PtCu3 (Pm-3m, No. 221), +2.4% [001] uniaxial strain / PBEsol (remark: without LO-TO splitting) / highest-frequency Γ mode without LO–TO splitting 240 cm⁻¹
ZnSiN2 (R-3m, No. 166), +1.6% biaxial (0001) strain at constant perpendicular cell length / LDA / hole effective mass (harmonic mean over directions) 0.671 m_0
zinc-blende BeTe / PBEsol / calculated smallest direct gap 3.593 eV; vs measured: smallest direct gap 4.1 eV (298 K)
cubic GaAs, under 2 GPa pressure / PBEsol / mean atomic volume 22.1 A^3/atom; vs measured: GaAs (F-43m) at ambient pressure: volume 22.59 Å³/atom (diffraction)
TiNbCN (P4/mmm) / PBEsol (remark: without LO-TO splitting) / highest-frequency Γ mode without LO–TO splitting 614 cm⁻¹
altaite (PbTe) / r2SCAN / polycrystalline P-wave velocity 3.143 km/s / aggregate shear-wave velocity VS 1.823 km/s / ΘD (elastic) 184.6 K; vs measured: longitudinal speed of sound 2900 m/s (NaCl type), transverse speed of sound 1600 m/s, or 1.6 km/s (NaCl type), Debye temperature 130 K (calorimetric, average over 20-260 K)
TaNbC2 (P-3m1) / PET-OMAD-S (machine-learned potential) / Voigt–Reuss–Hill shear modulus 163.2 GPa / aggregate Young's modulus Y (VRH) 411.5 GPa / stiffness matrix element C11 468.7 GPa / stiffness matrix element C12 117.3 GPa / stiffness matrix element C13 213.4 GPa / stiffness matrix element C33 613.3 GPa
Al2TaRu3 (P4/mmm, No. 123) / PET-OMat-S (machine-learned potential) / formation energy -0.66 eV/atom